Simulation summary

Crystal  Symmetry  Functional  Result  observed
SiP  C2/m, #12  r²SCAN  theoretical least direct gap 1.23 eV  SiP (Cmc21): band gap = 1.71 eV
RbTlS2  I4/mcm, #140  r²SCAN  bulk modulus 24 GPa  -